Within PBE0@PBE, In2SeS (space group P3m1) (at 1.5 GPa) is found to have a calculated band gap of 1.88 eV.
SrLa₂TiO₆ (space group R32, rhombohedral) was studied in GGA-PBEsol, where its calculated band gap equals 2.28 eV.
Within GW (G0W0 from PBE), Si5Ge3 (space group P-43m) (+2.4% biaxial strain in the (111) plane) is found to have a calculated band gap of 0.77 eV.
Within HSE06@PBE, Al₄Te₂SeS (space group P3m1, trigonal) (uniaxial [1-100] strain of +1%) is found to have a calculated band gap of 1.48 eV.
Within PBEsol+D3, InSbSe₂Te (space group R3m, rhombohedral) ((0001) biaxial strain, ε = +2%) is found to have a calculated band gap of 0.19 eV.
Within HSE06@PBE, Bi₃AlO₆ (space group Imm2, orthorhombic) is found to have a calculated band gap of 2.21 eV.
NiZnSn₂ (space group P-3m1, trigonal) (5 GPa) was studied in r²SCAN, where its calculated band gap equals 0.00 eV.
WMoS₄ (space group R3m, rhombohedral) (uniaxial [1-100] strain of +1.5%) was studied in LDA, where its calculated band gap equals 0.73 eV. Measurements on Mo0.5W0.5S2 (R3m) find a band gap of 2.2 eV (nanostructure, 1 layer, 295 K, scanning tunnelling spectroscopy).
Within r2SCAN0, Ce2SnO6 (space group P-3m1) is found to have a calculated band gap of 3.98 eV.
Within HSE06@PBE, MgCdZn₂S₄ (space group P3m1, trigonal) (ordering with P3m1 symmetry, 10% of pairs unlike) is found to have a calculated band gap of 2.55 eV.
Within TPSS, cubic RbCdF₃ (sheared by +1.5% between the [001] and [110] axes) is found to have a calculated band gap of 3.58 eV.
Hf₃TiO₈ (space group P2/m, monoclinic) was studied in GW (G0W0 from PBE), where its calculated band gap equals 4.01 eV.
Within GGA-PBE, zinc-blende SiGe (space group F-43m) is found to have a calculated band gap of 0.68 eV. Measurements on Si0.5Ge0.5 (alloy, amorphous) find an optical gap of 1.43 eV (film, hydrogenated a-Si,Ge:H, about 50 at.% Ge, magnetron sputtered, Tauc plot).
In₂Ga₂Se₃Te (space group Cm, monoclinic) was studied in HSE06@PBE, where its calculated band gap equals 0.88 eV.
Within revPBE+D3(BJ), Rb₂PbSnIBr₅ (space group Pmmm, orthorhombic) is found to have a calculated band gap of 0.81 eV.
Within GW (G0W0 from PBE), carobbiite (KF) (5 GPa) is found to have a calculated band gap of 10.46 eV. In experiments on KF (rocksalt, Fm-3m) at ambient pressure, the band gap is 10.7 eV.